Simulation summary

## nickel molybdate (P4̄2₁m, No. 113)
r²SCAN+U results
theoretical direct band gap: 1.89 eV
lab value: NiMoO4 (C2/m): smallest direct gap = 2.99 eV (single crystal, 295 K, optical absorption)

## paratellurite (tellurium dioxide)
HSE06 results
theoretical direct band gap: 4.26 eV
lab value: smallest direct gap = 3.79 eV (alpha-TeO2 (paratellurite), powder, diffuse reflectance spectroscopy)